Calculated properties

At the WC level, Fe3Co2Ni [P4/mmm] (+5.4% shear strain between [100] and [001]) shows a DOS near E_F (about ±0.2 eV) of 1.058 states/eV per atom, a near-E_F spin polarization of -72.34 % and a maximum local spin moment of 2.772 Bohr magnetons.
At the HSE06 level, AsNa [P212121] shows a calculated direct gap E_g,dir of 1.262 eV.
According to PBEsol, O2RuS2Sr2 [Imm2] ((001) in-plane biaxial strain of +1%) has a volume of 18 Å³ per atom.
At the SevenNet-0 (machine-learned potential) level, PbSe8Sn3 [Cmmm] (remark: doubtful: it relaxed to a cell whose proportions differ from the given one's by over 8%) shows a volume of 31 Å³ per atom.
At the SCAN level, TaTi [R-3m] (remark: doubtful: it includes the strain energy of another functional's geometry) shows an enthalpy of formation of 0.1 eV/atom.
According to SevenNet-0 (machine-learned potential), CCoTS (Cu2CoSnS4) [Fmm2] (+3% [001] uniaxial strain, lateral dimensions fixed) has an E_strained − E_unstrained of 4.202 meV per atom and an axial stress under uniaxial loading (tensile positive) of 2.271 GPa.
At the PET-OMAD-S (machine-learned potential) level, NiAs-type PtSb [P63/mmc] (-2% biaxial strain in the (0001) plane) shows a volume of 20 Å³ per atom. As measured, unstrained PtSb (P63/mmc) has a volume of 20.20 Å³/atom (diffraction).
At the PBEsol level, Se8SnTi3 [P-4] shows an electron effective mass of 1.06 m0.